Simulation summary

* tetragonal TiSiC2 (space group No. 115): LDA (remark: without LO-TO splitting) maximum zone-center phonon frequency (no LO-TO splitting) 819 1/cm
* LiSbTe2 (space group R-3m): rSCAN ΔEf -0.5 eV atom⁻¹
* trigonal TaTiN2 (space group No. 164): PBEsol Debye temperature from elastic constants 689.2 K
* trigonal CdHgS2 (space group No. 156): Stillinger-Weber (force field) bulk modulus B0 65 GPa
* tetragonal GaCaC (space group No. 129): SevenNet-l3i5 (machine-learned potential) (remark: doubtful: the cell is unstable against strain in DFT) single-crystal elastic constant C44 24.66 GPa, νH 0.316, longitudinal acoustic velocity (polycrystalline average) 4.995 km s⁻¹, vt (polycrystal) 2.591 km s⁻¹, Debye temperature from elastic constants 328.7 K
* trigonal TaWCSi (space group No. 156), in the unit cell of WMoCSi: LDA electronic density of states near the Fermi level (within about 0.2 eV) 0.626 states/eV per atom, average vF 2.938 10⁵ m/s
* B2 PdMg: EAM (force field) volume per atom 18 Å^3/atom; vs measured: volume = 15.78 Å³/atom (diffraction)
* rhombohedral InScN2 (space group No. 166): PW91 effective mass of electrons 0.72 m_0
* trigonal AlYN2 (space group No. 156), (0001)-plane biaxial strain: +3%, cell clamped out of plane: r2SCAN effective mass of electrons 0.23 m_0
* rhombohedral Zn2STe (space group No. 160), -1% [0001] uniaxial strain: HSE06@PBE calculated min. direct gap 1.160 eV
* rhombohedral tetraaluminium tricarbide (space group No. 166), (0001) biaxial strain, ε = +0.5%: PET-MAD-S 1.6 (machine-learned potential) volume per atom 12 Å^3/atom; vs measured: unstrained Al4C3 (R-3m): volume = 11.42 Å³/atom (diffraction)
* cubic tantalum(IV) carbide: PET-OMat-S (machine-learned potential) ΔEf -0.6 eV atom⁻¹; vs measured: formation enthalpy = -143.6 kJ/mol (298 K)
* hcp rhenium (space group No. 194), under 8 GPa pressure: PBEsol bulk modulus B0 437 GPa; vs measured: Re (hcp, P63/mmc) at ambient pressure: bulk modulus = 372 GPa
* TaVN (space group P4/nmm): r2SCAN intrinsic resistivity at 300 K 14 μΩ·cm
* trigonal WZrC (space group No. 156): PET-OMat-S (machine-learned potential) shear modulus (VRH average) 89.84 GPa, E_VRH 234.8 GPa, single-crystal elastic constant C11 372.4 GPa, single-crystal elastic constant C12 106.7 GPa, single-crystal elastic constant C13 124.7 GPa, single-crystal elastic constant C33 366.0 GPa
* HP3-silicon(IV) sulfide, (001) biaxial strain, ε = -4.5%: r2SCAN volume per atom 21 Å^3/atom; vs measured: unstrained SiS2 (I-42d): volume = 21.34 Å³/atom (diffraction)